Simulation summary

crystal  space group  case  experiment  functional  remark  result
TiMoGe2  P-6m2  -  -  PBE  -  lattice constant a 3.043 Å; lattice parameter c 8.049 Å; calculated density 7.438 g/cc; average nearest-neighbour interatomic distance 2.652 Å; minimum nearest-neighbour distance 2.633 Å
TiNbO4  I-4m2  (100) facet, 3.9 Å slab  -  PBE  -  average nearest-neighbour interatomic distance 1.885 Å; geometric slab thickness excluding atomic radii 2.353 Å; minimum nearest-neighbour distance 1.807 Å
t-HfO2  -  -  HfO2 (phase not stated): smallest direct gap 5.9 eV  HSE06  -  computed direct band gap 6.396 eV
Hf3Zr3CN5  Cm  neutral C-on-N antisite (site 5 of 5), 36-atom cell  -  PBE  -  average outward breathing displacement of the defect's nearest neighbours -0.006 Å; displacement d_max of the most displaced host atom 0.022 Å
NaCl-type BaS  -  (110) facet, 9.1 Å slab  bulk BaS (NaCl structure, Fm-3m): band gap 3.81 eV (2 K, indirect, X-Gamma)  PBE0@PBE  -  computed energy band gap 3.85 eV
Y2In  P6_3/mmc  -  volume 28.26 Å³/atom (diffraction)  PET-OMat-S (machine-learned potential)  -  atomic volume 28.4 A^3/atom
BaNbMnAs2  I-4m2  (100) facet, 6.0 Å slab  -  PBE  -  D(E) averaged from about 0.2 eV below to about 0.2 eV above E_F 0.811 states/eV per atom; degree of spin polarisation around E_F 3.36 %; maximum spin magnetic moment on a single atom 3.818 μB
KNaTiO3  C2/c  -  -  PBEsol  -  lattice constant a 5.761 Å; lattice parameter b 10.99 Å; lattice parameter c 5.441 Å
Nb3Au  Pm-3n  Pt dopant on an Au site, on 1 of 8 sublattice sites  -  PBEsol  -  substitution energy E_sub -1.18 eV
Cd3SeTe2  Imm2  -  -  PBE  -  computed energy band gap 0.47 eV
LaCrGe3  P6_3/mmc  Ni dopant on a Cr site, 16.7% Ni doping  -  PBE  -  D(E) averaged from about 0.4 eV below to about 0.4 eV above E_F 0.449 states/eV per atom; degree of spin polarisation around E_F -2.97 %; net spin magnetization integrated over the cell 7.366 μB; maximum spin magnetic moment on a single atom 1.755 μB
CuAl3  P-3m1  (10-10) surface, 9.7 Å film  -  PBEsol  -  average nearest-neighbour interatomic distance 2.546 Å; geometric slab thickness excluding atomic radii 7.345 Å; minimum nearest-neighbour distance 2.470 Å
MgCdZnO3  P3m1  (11-20) surface, 6.7 Å film  -  MACE-MPA-0+D3(BJ) (machine-learned potential)  -  surface formation energy 1.16 J m⁻²
CoNiSi4  P4/mmm  Zn dopant on a Co site, on 1 of 4 sublattice sites  -  PET-OMat-S (machine-learned potential)  -  substitution energy E_sub 3.26 eV
Si5Ge3  P1  -  -  revTPSS  -  D(E) averaged from about 0.4 eV below to about 0.4 eV above E_F 0.136 states/eV per atom
Ag5CuSn2  Pm  -  -  r2SCAN  -  D(E) averaged from about 0.4 eV below to about 0.4 eV above E_F 0.253 states/eV per atom
double perovskite Sr2ZnWO6  P2_1/c  (010) facet, 5.6 Å slab  -  PBEsol  -  electron affinity χ 2.14 eV
Al2B2P3N  P3m1  -  -  PET-OMat-S (machine-learned potential)  -  atomic volume 13.6 A^3/atom
HfGeO4  I4_1/a  neutral Hf-on-Ge antisite defect, 24-atom supercell, referenced to the pure elements  -  MACE-MPA-0 (machine-learned potential)  -  formation energy E_f -5.03 eV
Cd2Zn3S3Se2  R3m  (11-20) surface, 8.0 Å film  -  PBEsol  -  average nearest-neighbour interatomic distance 2.342 Å; geometric slab thickness excluding atomic radii 6.617 Å; minimum nearest-neighbour distance 2.241 Å
ZrSiS  P4/nmm  Hf dopant on a Zr site, -2.4% (001) epitaxial strain, dopant fraction 1/8  -  revTPSS  doubtful: it includes the strain energy of another functional's geometry  substitution energy E_sub 0.21 eV
Mg2Cu2SnSb  Pmn2_1  (100) facet, 8.7 Å slab  -  vdW-DF-cx  doubtful: it includes the strain energy of another functional's geometry  surface formation energy 1.12 J m⁻²
Mn2P2As3BrCl2  Cm  -  -  rev-vdW-DF2  -  atomic volume 21.6 A^3/atom
MnCo2Si  -  (110) film, about 8 Å thick, with Rh for the outermost Co  -  PBEsol  -  D(E) averaged from about 0.2 eV below to about 0.2 eV above E_F 0.547 states/eV per atom; degree of spin polarisation around E_F 10.58 %; maximum spin magnetic moment on a single atom 3.483 μB
SrCaSn  Pnma  -  -  PBEsol  -  computed largest eigenvalue gap in the neighborhood of the Fermi level 0.246 eV; computed HOMO-LUMO gap 0.246 eV
ordered AlP0.5As0.5  P3m1  neutral P-on-Al antisite defect (next to 3 As and 1 P), +1.2% biaxial (0001) strain, 36-atom supercell, elemental reference states  -  MACE-MPA-0 (machine-learned potential)  -  formation energy E_f 1.90 eV
LiOH  -  neutral O vacancy in a sheet, 24-atom cell, from the pure elements  -  MACE-MPA-0 (machine-learned potential)  -  formation energy E_f 4.67 eV
α-CsReO4  I41/amd  (001) surface, 14.7 Å film  -  PBEsol  -  surface formation energy 0.12 J m⁻²
hexagonal GaTe  P6_3/mmc  ultrathin sheet, 3 layers thick  GaTe (C2/m): ionisation energy 4.95 eV  r2SCAN+D3(BJ)  -  ionization energy 4.96 eV
PdSeO3  P21/m  sheet, 1 layer  -  LDA  doubtful: it includes the strain energy of another functional's geometry  cleavage energy E_cl 0.37 J m⁻²
BN  -  O dopant on a N site in a sheet, on 1 of 16 sublattice sites  -  PBEsol  doubtful  work function 1.42 eV
HfTi2  C2/m  (100) surface, 9.7 Å film  -  PBEsol  -  average nearest-neighbour interatomic distance 2.743 Å; geometric slab thickness excluding atomic radii 7.520 Å; minimum nearest-neighbour distance 2.651 Å